## Li2CrO3 (No. 2)
r2SCAN+U results
maximum on-site magnetic moment: 1.55 μB
net magnetization: 0.00 T
magnetic energy difference ΔE = E_other − EFM (lowest-energy other order): -34 meV per magnetic atom

## Mg4Fe7Ge6 (No. 229)
PBE results
density ρ: 6.19 g cm⁻³
energy above the convex hull of competing phases: 84 meV atom⁻¹
cohesive energy of the solid: 3.79 eV per atom
electronic density of states at the Fermi level N(EF): 0.84 per eV per atom

## LiSb(BO3)2 (No. 7)
r2SCAN results
volume: 11 A^3/atom

## BaSm2PtO5 (No. 127)
PET-OMat corrected by r2SCAN, by classical dynamics results
average coefficient of linear thermal expansion between 300 K and 1200 K from MD simulations using a DFT-corrected machine-learning potential: 12.8 ppm/°C

## Fe36B11 (No. 6)
r2SCAN results
remark: the magnetic order is undecided
maximum on-site magnetic moment: 2.80 μB
net magnetization: 2.13 T
unsigned degree of spin polarisation at EF: 33 %

## CaZnOS (P63mc)
r2SCAN results
volume: 17 A^3/atom

## Li2ZnS2 (No. 115)
r2SCAN+rVV10 results
density ρ: 2.85 g cm⁻³
energy above the convex hull of competing phases: 104 meV atom⁻¹
cohesive energy of the solid: 3.41 eV per atom

## LiFeF4 (P-1)
r2SCAN results
magnetization M: 0.3 μB per atom

## KCrF3 (I4/mcm)
r2SCAN+rVV10 results
maximum on-site magnetic moment: 3.08 μB
net magnetization: 0.00 T
magnetic energy difference ΔE = E_other − EFM (lowest-energy other order): -5.1 meV per magnetic atom
measured: KCrF3 (monoclinic perovskite (I112/m), C2/m): ordered moment = 3.34 μB (for Cr, 10 K, neutron powder diffraction)

## half-Heusler ZrRhBi
r2SCAN+rVV10 results
density ρ: 10.29 g cm⁻³
energy above the convex hull of competing phases: -226 meV atom⁻¹
cohesive energy of the solid: 5.62 eV per atom

## KLi2BN2 (No. 139)
PBE results
density ρ: 2.13 g cm⁻³
energy above the convex hull of competing phases: -9 meV atom⁻¹
cohesive energy of the solid: 4.20 eV per atom

## NiO (No. 160), transition: Curie
r2SCAN linear response results
mean-field Curie temperature from linear-response theory: 567 K
θCW (linear response): -455 K
linear-response magnon bandwidth W: 180 meV
measured: NiO (Fm-3m): Curie-Weiss temperature = -1310 K, highest magnon energy = 117 meV (roughly, at 78 K, by inelastic neutron scattering, on a crystal with four domains)

## Rb2KOsO4 (No. 139)
r2SCAN results
heat of formation: -1.5 eV per atom

## LiMnCrF6 (No. 146)
PBE results
heat of formation: -2.6 eV per atom

## Na2ScAgBi2 (P-4m2)
HSE06 results
theoretical bandgap: 1.2 eV

## NaCaAl4 (No. 216)
PBEsol results
Allen–Dynes logarithmic average frequency: 21.5 meV
λL (clean limit): 39 nm
clean-limit coherence length: 133 nm
superconducting gap variation over the Fermi surface: 12 %
electron–phonon coupling constant times mean square phonon energy: 360 meV²

## LiAgCo2O4 (No. 194)
r2SCAN+U results
clamped-ion dielectric permittivity ε(∞): 6.89
min ω_opt(Γ): 27 cm^-1
highest optical phonon frequency for q → 0 including the nonanalytic term: 710 cm^-1

## NaMgSb (No. 129)
DD-r2SCANH with spin-orbit coupling results
DD-r²SCANH direct–fundamental gap difference Eg,dir − Eg: 0.14 eV

## YZnSn2 (No. 129)
r2SCAN results
heat of formation: -0.5 eV per atom

## Cs2Nb2O3N2 (No. 12)
r2SCAN results
density ρ: 5.05 g cm⁻³
energy above the convex hull of competing phases: 11 meV atom⁻¹
cohesive energy of the solid: 5.55 eV per atom

## ZnFe3O4 (P42/mmc)
r2SCAN+U results
energy above the convex hull of competing phases: 64 meV atom⁻¹

## MnFeSiN3 (Cc)
a study of an altermagnet's splitting in HSE06 (with r2SCAN's k-mesh correction) results
remark: from a coarse k-mesh
average altermagnetic spin splitting (HSE06): 0.059 eV

## Sr2CaBr6 (No. 148)
r2SCAN+rVV10 results
heat of formation: -2.3 eV per atom

## Cs3FeF5 (No. 123)
r2SCAN+U results
volume: 21 A^3/atom